Simulation summary

PET-OMat-S (machine-learned potential) predicts that PbSn2SSe2 (P-3m1, #164) has a GH of 23.37 GPa, a polycrystalline Young's modulus (Hill) of 60.50 GPa, an elastic constant C11 of 77.99 GPa, an elastic constant C12 of 27.98 GPa, an elastic constant C13 of 40.41 GPa and an elastic constant C33 of 67.31 GPa.

SevenNet-0 (machine-learned potential) predicts that Cd8Se3STe4 (P3m1) has a GH of 9.44 GPa, a polycrystalline Young's modulus (Hill) of 26.08 GPa, an elastic constant C11 of 47.68 GPa, an elastic constant C12 of 31.20 GPa, an elastic constant C13 of 28.37 GPa and an elastic constant C33 of 58.93 GPa.

PET-OMAD-S (machine-learned potential) gives In3Al2GaN6 (P31m) a GH of 68.85 GPa, a polycrystalline Young's modulus (Hill) of 180.1 GPa, a highest Γ-point phonon frequency of the simulation cell of 695.1 cm-1, an enthalpy of mixing ΔH_mix from the P3m1 end members InAlN2 and InGaN2 of -1.857 meV per atom, a Poisson's ratio (Voigt–Reuss–Hill average) of 0.307 and an estimated Vickers hardness (empirical correlation) of 10.40 GPa.

DFT (PBE) predicts that the gallium aluminum phosphide GaAl2P3 (Imm2, #44) has a GH of 48.22 GPa and a polycrystalline Young's modulus (Hill) of 120.7 GPa.

PET-OMAD-S (machine-learned potential) gives ordered Ta0.5Nb0.5As0.25P0.75 (C2, #5) a GH of 96.93 GPa, a polycrystalline Young's modulus (Hill) of 247.6 GPa and a Poisson's ratio (Voigt–Reuss–Hill average) of 0.277.

MEAM (force field) predicts that MnFe2Ni3 intermetallic (Pmmm, #47) has a GH of 56.25 GPa, a polycrystalline Young's modulus (Hill) of 152.3 GPa, a Poisson's ratio (Voigt–Reuss–Hill average) of 0.354, an aggregate compressional wave velocity VP of 5.513 km/s, a vt (polycrystal) of 2.619 km/s and a Debye temperature from elastic constants of 387.9 K.

PET-OMAD-S (machine-learned potential) predicts that the tantalum niobium tungsten carbide TaNb2W3C5 (Cm, #8) has a GH of 163.0 GPa, a polycrystalline Young's modulus (Hill) of 415.8 GPa, a highest Γ-point phonon frequency of the simulation cell of 728.0 cm-1, an enthalpy of mixing ΔH_mix from the Cm end members Nb3W3C5 and Ta3W3C5 of 0.744 meV per atom, a Poisson's ratio (Voigt–Reuss–Hill average) of 0.276 and an aggregate compressional wave velocity VP of 6.322 km/s.

DFT (PBE) gives ordered Al0.5Ga0.5N (Cm, #8) a GH of 111.4 GPa, a polycrystalline Young's modulus (Hill) of 277.8 GPa, a Poisson's ratio (Voigt–Reuss–Hill average) of 0.247, an estimated Vickers hardness (empirical correlation) of 16.82 GPa, an aggregate compressional wave velocity VP of 8.470 km/s and a vt (polycrystal) of 4.908 km/s.

MACE-MPA-0 (machine-learned potential) gives Nb2W3 intermetallic (Fmmm, #69) a GH of 104.1 GPa, a polycrystalline Young's modulus (Hill) of 279.4 GPa, a Poisson's ratio (Voigt–Reuss–Hill average) of 0.342, an aggregate compressional wave velocity VP of 5.455 km/s, a vt (polycrystal) of 2.676 km/s and a Debye temperature from elastic constants of 349.1 K.

DFT-LDA predicts that Mg2Si (Fm-3m) has a GH of 49.25 GPa, a polycrystalline Young's modulus (Hill) of 116.0 GPa, an elastic constant C11 of 126.7 GPa, an elastic constant C12 of 26.54 GPa, an elastic constant C44 of 48.70 GPa and a Poisson's ratio (Voigt–Reuss–Hill average) of 0.177. In the lab, Mg2Si (Fm-3m) shows a shear modulus of 47.6 GPa (single crystal, isotropic average of measured single-crystal elastic constants), a Young's modulus of 120 GPa (antifluorite), a C11 of 121 GPa (300 K), a C12 of 22 GPa, a C44 of 46.4 GPa (sound velocities) and a Poisson's ratio of 0.18.

PET-OMat-S (machine-learned potential) predicts that Nb4C4N (Cm, #8) has a GH of 146.6 GPa, a polycrystalline Young's modulus (Hill) of 361.5 GPa, a highest Γ-point phonon frequency of the simulation cell of 679.7 cm-1, an enthalpy of mixing ΔH_mix from the I4/m end members Nb4N5 and Nb4C5 of -0.159 meV per atom, a Poisson's ratio (Voigt–Reuss–Hill average) of 0.233 and an aggregate compressional wave velocity VP of 8.001 km/s.

DFT (PBEsol) gives germanium (remark: doubtful: the k-mesh, or the interpolation on it, may be too coarse) a GH of 40.94 GPa, a polycrystalline Young's modulus (Hill) of 102.3 GPa, an elastic constant C11 of 109.0 GPa, an elastic constant C12 of 47.48 GPa, an elastic constant C44 of 49.56 GPa and a Poisson's ratio (Voigt–Reuss–Hill average) of 0.249. Experiment gives Ge (Fd-3m) a shear modulus of 55.3 GPa, a Young's modulus of 133 GPa (polycrystal, 298 K), a C11 of 129 GPa (cubic, single crystal, 298 K), a C12 of 48.26 GPa (diamond, single crystal, 298 K, adiabatic), a C44 of 66.799 GPa (diamond, single crystal, 298 K) and a Poisson's ratio of 0.207 (isotropic average of measured elastic constants).